Simulation summary

Crystal & Symmetry & Case & Functional & Result & experimental value \\
\hline
trigonal Ti$_{2}$V$_{8}$Cd$_{2}$Al$_{4}$C$_{5}$ & P$\bar{3}$m1, No. 164 & - & r²SCAN & mass per unit volume 5.56 g/cm^3; energy relative to competing phases 18 meV per atom; cohesion energy 5.38 eV/atom; electronic density of states at the Fermi level N(E$_{F}$) 0.48 per eV per atom & - \\
cubic NbGa$_{7}$Sb$_{8}$ & F$\bar{4}$3m, No. 216 & - & r²SCAN & site magnetic moment (max.) 1.24 μB; spontaneous magnetization 0.00 T; energy of the lowest non-ferromagnetic order relative to the ferromagnetic state -21 meV per magnetic atom & - \\
orthorhombic CuTe$_{2}$O$_{4}$Br & Pca2$_{1}$, No. 29 & - & HSE & calculated direct gap E$_{g}$^dir 3.22 eV; calculated band-gap energy (incl. SOC) 3.08 eV & - \\
rhombohedral LuYO$_{3}$ & R$\bar{3}$, No. 148 & face: (0 1 2), atoms: as cut & a search for surface states (r2SCAN) & calculated total in-gap energy width of surface states 1.76 eV; calculated intrusion of filled surface bands into the bulk gap 0.77 eV; calculated in-gap extent of unoccupied surface states below the bulk CBM 0.98 eV & - \\
monoclinic MoSi$_{2}$O$_{7}$ & Cc, No. 9 & - & r2SCAN+U & ΔE$_{f}$ -2.6 eV/atom & - \\
triclinic LiAlSiTeSe$_{3}$ & P1, No. 1 & - & the study of doping limits (r2SCAN+rVV10, against HSE06's band edges) & E$_{pin}$(p-type) − E$_{VBM}$ 0.85 eV; depth of the n-type pinning level below the bottom of the conduction band 1.14 eV; lower of the n-type and p-type doping limits 0.85 eV & - \\
hexagonal Cs$_{2}$TcO$_{3}$F$_{3}$ & P6$_{3}$mc, No. 186 & - & r2SCAN+rVV10 & atomic volume 19 Å3/atom & - \\
triclinic MgSiO$_{3}$ & P$\bar{1}$, No. 2 & - & r²SCAN & mass per unit volume 3.07 g/cm^3; energy relative to competing phases 42 meV per atom; cohesion energy 6.01 eV/atom & MgSiO3 (enstatite, Pbca): density 3.209 g/cm³ (298 K, given as specific gravity) \\
calcium ferrite-type CaAl$_{2}$O$_{4}$ & Pnma, No. 62 & - & r²SCAN & atomic volume 9 Å3/atom & CaAl2O4 (P21/c): volume 12.76 Å³/atom (diffraction) \\
Be4BPS4 & R3m & - & HSEsol & ΔE$_{f}$ -1.0 eV/atom & - \\
orthorhombic YCoAl & Pnma, No. 62 & - & r²SCAN & site magnetic moment (max.) 1.33 μB; spontaneous magnetization 0.00 T; abs((N_↑ − N_↓)/(N_↑ + N_↓)) at E$_{F}$ 0.00 %; energy of the lowest non-ferromagnetic order relative to the ferromagnetic state -85 meV per magnetic atom & - \\
rhombohedral Li$_{2}$Ni$_{31}$O$_{32}$ & R$\bar{3}$m, No. 166 & - & r2SCAN+U & mass per unit volume 6.59 g/cm^3; energy relative to competing phases 23 meV per atom & - \\
rhombohedral Cu$_{2}$Be$_{3}$B & R$\bar{3}$m, No. 166 & (02$\bar{2}$1)-oriented surface & GGA-PBEsol & surface energy σ 1.8 J/m2 & - \\
trigonal CsHf$_{2}$N$_{3}$ & P$\bar{3}$m1, No. 164 & - & HSE & calculated direct gap E$_{g}$^dir 2.82 eV & - \\
orthorhombic Sr$_{4}$SnSe$_{2}$S$_{3}$ & Imm2, No. 44 & - & r²SCAN & ΔE$_{f}$ -2.0 eV/atom & - \\
orthorhombic W$_{2}$CoIn & Cmcm, No. 63 & - & r²SCAN & atomic volume 17 Å3/atom & - \\